Simulation summary

[HISS] PbSi4O9 (space group C2): calculated E_gap = 5.5 eV
[LDA] W6Si3C2N (space group P2), +1% biaxial strain in the (001) plane: calculated E_gap = 0.0 eV
[PBEsol] hexagonal YSi2, +1.12% shear strain between [1-100] and [11-20]: calculated E_gap = 0.0 eV; vs experimental value: unstrained YSi2 (phase not stated): band gap 0 eV (metallic, no gap)
[DD-r²SCANH] rhombohedral lead zinc telluride PbZnTe2 (space group R3m, #160), -2% biaxial strain in the (0001) plane: calculated E_gap = 1.4 eV
[HSE06] RuCo6Ag3 (space group P3m1), +2.4% uniaxial strain along [1-100]: calculated E_gap = 0.0 eV
[TASK] Cr2Hf2C3 (space group R3m), +2% biaxial strain in the (10-10) plane, other dimensions held: calculated E_gap = 0.0 eV
[HSE06] trigonal Sr3HgSb2O9 (space group P-3m1, #164): calculated E_gap = 1.2 eV
[r2SCAN] orthorhombic LaHfNO2 (space group Pmma, #51): calculated E_gap = 1.7 eV; vs experimental value: LaHfNO2 (Pnma): band gap 3.35 eV
[HSE06] monoclinic Cd5SSeTe3 (space group Cm, #8), +4.5% biaxial strain in the (001) plane, other dimensions held: calculated E_gap = 1.1 eV
[rev-vdW-DF2] monoclinic gold silver bromide AuAgBr5 (space group C2/m, #12), -0.8% biaxial strain in the (100) plane: calculated E_gap = 0.0 eV
[HSE06] perovskite YScO3, +1.5% uniaxial strain along [100]: calculated E_gap = 6.2 eV; vs experimental value: YScO3 (amorphous): band gap 6.0 eV (film)
[GW (G0W0@r²SCAN)] rhombohedral beryllium zinc sulfide Be2Zn5S7 (space group R3m, #160), +2% biaxial strain in the (0001) plane: calculated E_gap = 3.9 eV
[SCAN+rVV10] trigonal nickel platinum germanide Ni6PtGe4 (space group P3m1, #156), +4.5% shear strain between [11-20] and [0001]: calculated E_gap = 0.0 eV
[HSEsol] Ti2Fe2Co2AlGa (space group P-4m2), on the lattice of Ti2Fe2Ir2AlGa: calculated E_gap = 1.1 eV
[HSE06] orthorhombic strontium tin titanium oxide SrSn3Ti4O12 (space group Amm2, #38), at 16 GPa: calculated E_gap = 1.8 eV
[TPSSh] trigonal Pb2Hg2STe3 (space group P3m1, #156), on the lattice of Cd2Hg2STe3: calculated E_gap = 0.4 eV